Computed values

| Formula | Symmetry | Case | Theory | Volume [Å³ per atom] | measured |
|---|---|---|---|---|---|
| tetragonal Sr₂HfZrO₆ (strontium hafnium zirconium oxide) | I4/m | - | DFT (PBEsol) | 13.6 | - |
| monoclinic Se | C2/m | - | r2SCAN+D3(BJ) | 22.4 | Se (P21/c): volume 30.28 Å³/atom (diffraction) |
| hexagonal Ni₇Al₂Sn₂ intermetallic | P6̄m2 | - | PET-OMat-S (machine-learned potential) | 13.5 | - |
| rhombohedral Cd₅SSe₂Te₂ | R3m | under biaxial strain of -3% in the (0001) plane | Stillinger-Weber (force field) | 28.3 | - |
| orthorhombic Pb₃SnTi₂O₉ (lead tin titanium oxide) | Cmmm | - | SevenNet-l3i5+D3(BJ) (machine-learned potential) | 12.8 | - |
| GaAl5P3As3 | P3m1 | -1% biaxial strain in the (0001) plane | DFT (PBEsol) | 21.3 | - |
| monoclinic Ti₃HfGe₂Si₆ | P2 | under biaxial strain of -0.75% in the (001) plane | DFT (PBE) | 15.0 | - |
| TiN (titanium nitride) | - | - | DFT (LDA) | 9.1 | volume 9.51 Å³/atom (diffraction) |
| cubic B₄P₃N | P4̄3m | - | PBE+D3 | 10.1 | - |
| trigonal Ru₃PtRh₂ intermetallic | P3m1 | under biaxial strain of -3% in the (0001) plane | DFT (LDA) | 13.0 | - |
| orthorhombic KFeRuF₆ (potassium iron ruthenium fluoride) | Imma | - | PBE+U | 16.3 | - |
| hexagonal BaTiO3 | P63/mmc | +1% uniaxial strain along [0001] | rigid-ion Morse (force field) | 13.4 | unstrained BaTiO3 (P63/mmc): volume 13.21 Å³/atom (296 K, diffraction) |
| tetragonal NbAs (niobium arsenide) | I4₁md | under biaxial strain of -2% in the (110) plane | DFT (PBEsol) | 16.6 | unstrained NbAs (I41md): volume 17.39 Å³/atom (diffraction) |
| monoclinic Ta₂VMn intermetallic | P2/m | under biaxial strain of -1% in the (001) plane | vdW-DF-cx | 14.8 | - |
| tetragonal TiCdO₂S | P4/mmm | - | SevenNet-0 (machine-learned potential) | 14.7 | - |
| orthorhombic Sn₂BiTaO₆ (tin bismuth tantalum oxide) | Amm2 | - | MACE-MPA-0 (machine-learned potential) | 17.6 | - |
| GaAlN2 | P3m1 | +1% biaxial strain in the (10-10) plane | PET-MAD-S 1.6 (machine-learned potential) | 11.1 | - |
| vysotskite (PdS) | - | - | DFT (r2SCAN) | 17.4 | volume 17.07 Å³/atom (diffraction) |
| orthorhombic NbMoO₄ (niobium molybdenum oxide) | Pmn2₁ | - | DFT (r2SCAN) | 11.4 | - |
| orthorhombic Ag₅PS₄Cl₂ | Amm2 | under biaxial strain of +0.8% in the (010) plane | PET-OMat-S (machine-learned potential) | 22.3 | unstrained Ag5PS4Cl2 (Amm2): volume 21.53 Å³/atom (diffraction) |
| AgAuCu3Al5 | Cm | -1% biaxial strain in the (100) plane | DFT (PBE) | 15.4 | - |
| cubic TlF (thallium fluoride) | Fm3̄m | - | PET-OMAD-S (machine-learned potential) | 21.0 | TlF (Pma2): volume 21.63 Å³/atom (diffraction) |
| BiSe | Fm-3m | - | PBE+D3(BJ) | 28.1 | volume 26.87 Å³/atom (diffraction) |
| trigonal AlGa₂P₂As | P3m1 | - | MACE-MPA-0 (machine-learned potential) | 21.7 | - |